Task: estimate the r2SCAN meta-GGA result for CuS (P6_3mc, #186) (biaxial ε∥ = -1.2%, (0001) plane).
Answer: cell parameter a 3.592 Å, c 24.41 Å, density ρ 4.658 g/cm^3, average nearest-neighbour interatomic distance 2.228 Å, shortest S nearest-neighbour distance 2.224 Å and longest S–neighbour distance in the first coordination sphere 2.237 Å
Experiment gives unstrained CuS (P63/mmc) a density of 4.68 g/cm³.

Task: estimate the r²SCAN+D3(BJ) result for cubic NO2 (Im-3, #204) (remark: doubtful).
Answer: cell parameter a 7.696 Å and average nearest-neighbour interatomic distance 1.186 Å
In the lab, NO2 (Im-3) shows a = 7.694 Å (single crystal, 20 K, single-crystal neutron diffraction).

Task: estimate the r2SCAN meta-GGA result for Au2RbCsTe2Se4 (C2, #5) (+1% strain applied along the [100] axis).
Answer: cell parameter a 6.977 Å, b lattice parameter 12.87 Å, c 7.868 Å, density ρ 5.716 g/cm^3, average nearest-neighbour interatomic distance 2.685 Å and shortest Rb nearest-neighbour distance 3.536 Å

Task: estimate the r2SCAN meta-GGA result for HgV2O6 (C2/m) (remark: doubtful).
Answer: cell parameter a 9.850 Å and β (conventional cell) 101.5 deg

Task: estimate the r2SCAN meta-GGA result for orthorhombic MgSiN2.
Answer: cell parameter a 5.272 Å, b lattice parameter 6.453 Å, c 4.985 Å, density ρ 3.149 g/cm^3, average nearest-neighbour interatomic distance 1.822 Å and shortest Si nearest-neighbour distance 1.732 Å
Experimentally, it has a = 5.272, b = 6.473, c = 4.986 Å (300 K, time-of-flight neutron powder diffraction, on the paper's own axes) and a density of 3140 kg/m³ (ceramic, 300 K).

Task: estimate the r2SCAN meta-GGA result for CuAuRb2Se2 (C2/m, #12) (+2% strain applied along the [100] axis).
Answer: cell parameter a 15.59 Å, b lattice parameter 5.090 Å, c 5.240 Å, density ρ 4.710 g/cm^3, average nearest-neighbour interatomic distance 2.736 Å and shortest Au nearest-neighbour distance 2.470 Å

Task: estimate the DFT (PBEsol) result for PdNiLaAs2 (I-4m2, #119) (biaxial ε∥ = +0.5%, (110) plane).
Answer: cell parameter a 4.197 Å, c 10.23 Å, density ρ 8.365 g/cm^3, average nearest-neighbour interatomic distance 2.604 Å, shortest Pd nearest-neighbour distance 2.450 Å and longest Pd–neighbour distance in the first coordination sphere 2.450 Å

Task: estimate the r2SCAN meta-GGA result for In7PAs6 (R3m, #160).
Answer: cell parameter a 4.300 Å, c 73.70 Å, density ρ 5.422 g/cm^3, average nearest-neighbour interatomic distance 2.625 Å, shortest In nearest-neighbour distance 2.564 Å and longest In–neighbour distance in the first coordination sphere 2.646 Å

Task: estimate the r2SCAN meta-GGA result for AuSr2 (Pnnm, #58) (biaxial ε∥ = +1.2%, (010) plane).
Answer: cell parameter a 7.338 Å, b lattice parameter 7.498 Å, c 4.586 Å, density ρ 4.899 g/cm^3, average nearest-neighbour interatomic distance 3.134 Å and shortest Sr nearest-neighbour distance 3.134 Å

Q: What does DFT (PBEsol) give for AlP (I4/m, #87) (pressurized to 1 GPa)?
A: The cell parameter a is 8.701 Å, the c is 3.481 Å, the density ρ is 2.922 g/cm^3, the average nearest-neighbour interatomic distance is 2.378 Å and the average nearest-neighbor distance at the 9-coordinate Al site is 2.804 Å.
In the lab, AlP (cubic, F-43m) at ambient pressure shows a density of 2.4 g/cm³ (300 K).

Q: What does r2SCAN meta-GGA give for Pt2Mo5Nb (P-4m2, #115)?
A: The cell parameter a is 5.011 Å, the c is 5.027 Å, the density ρ is 12.67 g/cm^3 and the average nearest-neighbour interatomic distance is 2.575 Å.

Q: What does r2SCAN meta-GGA give for NbFr2SeCl5 (I4mm, #107) (+1.5% strain applied along the [001] axis)?
A: The cell parameter a is 7.500 Å, the c is 10.81 Å, the density ρ is 4.342 g/cm^3, the average nearest-neighbour interatomic distance is 2.719 Å, the shortest Nb nearest-neighbour distance is 2.333 Å and the longest Nb–neighbour distance in the first coordination sphere is 2.599 Å.

Q: What does r2SCAN meta-GGA give for IrPb2O3 (Immm, #71) (remark: doubtful)?
A: The cell parameter a is 3.823 Å.

Task: estimate the r2SCAN meta-GGA result for Rh2ZnAl (P4/mmm).
Answer: cell parameter a 2.973 Å, c 5.978 Å, density ρ 9.371 g/cm^3 and average nearest-neighbour interatomic distance 2.570 Å

Q: What does r2SCAN meta-GGA give for ZrRb2Cl2Br4 (C2/m, #12) (-1% strain applied along the [010] axis)?
A: The cell parameter a is 12.62 Å, the b lattice parameter is 7.466 Å, the c is 6.263 Å, the density ρ is 3.693 g/cm^3, the average nearest-neighbour interatomic distance is 2.755 Å and the shortest Br nearest-neighbour distance is 2.641 Å.

Task: estimate the HSE06 hybrid DFT result for Ba2GeTe2F2 (P-4m2).
Answer: cell parameter a 4.474 Å, c 10.30 Å, density ρ 5.160 g/cm^3 and average nearest-neighbour interatomic distance 2.776 Å